First-principles data

Calculations on Nb₄CN₃ (space group P-6m2) with DFT (r2SCAN) yield a density of states within about 0.4 eV of the Fermi energy of 0.399 states/eV per atom.
Calculations on TiCoAl2 (space group R3m) with PET-OMat-S (machine-learned potential) yield a lowest zone-center optical phonon frequency (negative if imaginary) of 70.19 cm⁻¹.
Calculations on V2HfSi (space group Fm-3m) (+1% uniaxial strain along [001]) with DFT (PBEsol) (remark: doubtful) yield an atomic volume of 14.4 Å³/atom.
With DFT (PBEsol), we obtain for a sheet of MoSSe a mean 2D Young's modulus of 123.0 N/m.
Calculations on Ca₂ZrTiO₆ (space group I4/m) with rigid-ion Morse (force field) (remark: without LO-TO splitting) yield a maximum zone-center phonon frequency (no LO-TO splitting) of 934 cm⁻¹.
With DFT (PBEsol), we obtain for InAlPSb (space group P3m1) (remark: doubtful: the gap is so narrow that the bands may be crossed or inverted) a calculated energy band gap of 0.04 eV.
Calculations on ZrCl₄ (zirconium chloride) (space group P2/c) (-4.5% uniaxial deformation along [010], cell otherwise fixed) with PBE+D3(BJ) yield a lowest zone-center optical phonon frequency (negative if imaginary) of 46.60 cm⁻¹, a mean high-frequency relative permittivity of 3.540 and a zero-frequency electronic refractive index (directional average) of 1.881.
With PET-OMAD-S (machine-learned potential), we obtain for HfTaC₂ (space group R-3m) (uniaxial strain ∥ [1-100]: +2.4%) an atomic volume of 11.6 Å³/atom.
With DFT (PBEsol), we obtain for PtNiSi₂ (space group Pmn2₁) (uniaxial strain ∥ [010]: +3%) a lattice parameter a of 3.436 Å, a lattice parameter b of 5.500 Å, a unit-cell parameter c of 5.738 Å, a ρ of 9.491 g/cm³, an average nearest-neighbor distance of 2.347 Å and a shortest Ni–neighbor distance in the first coordination shell of 2.340 Å.
With HSE06@PBE, we obtain for CuPt-ordered InGaP₂ (0.5 GPa) a calculated energy band gap of 1.49 eV. Experimentally, Ga0.5In0.5P (CuPt-ordered, R3m) at ambient pressure has a band gap of 1.85 eV (298 K, ordered alloy, smallest gap observed).
With DFT (PBEsol), we obtain for HfVCN (space group R3m) a lowest zone-center optical phonon frequency (negative if imaginary) of 158.7 cm⁻¹.
With SevenNet-l3i5 (machine-learned potential), we obtain for MgZn₇O₈ (space group Pm) an enthalpy of formation of -1.59 eV per atom.
Calculations on CaZrO₃ (calcium zirconium trioxide) (space group P4mm) with DFT (r2SCAN) (remark: doubtful) yield a directionally averaged hole effective mass (harmonic mean) of 1.587 m_e.
Calculations on Co₂Cu₃ (space group R-3m) with DFT (r2SCAN) (remark: doubtful: it includes the strain energy of another functional's geometry) yield an enthalpy of formation of 0.10 eV per atom.
Calculations on 2H-indium monoarsenide with SevenNet-0 (machine-learned potential) yield a second-order elastic constant C44 of 15.17 GPa, a Poisson's ratio (Voigt–Reuss–Hill average) of 0.320, a Vickers hardness (empirical model) of 2.453 GPa, a speed of sound (longitudinal, polycrystalline) of 3.400 km/s, a polycrystalline shear wave velocity of 1.748 km/s and a Θ_D (elastic) of 188.3 K. When InAs (F-43m) is measured, the Poisson's ratio is 0.282 (isotropic average of measured elastic constants), the longitudinal speed of sound is 4.28 km/s, the transverse speed of sound is 2.35 km/s and the Debye temperature is 249 K (bulk value). When InAs (sphalerite, F-43m) is measured, the Vickers hardness is 3.3 GPa.
With DFT (r2SCAN), we obtain for YAlN₂ (space group P3m1) (remark: doubtful: it includes the strain energy of another functional's geometry) an enthalpy of formation of -1.41 eV per atom.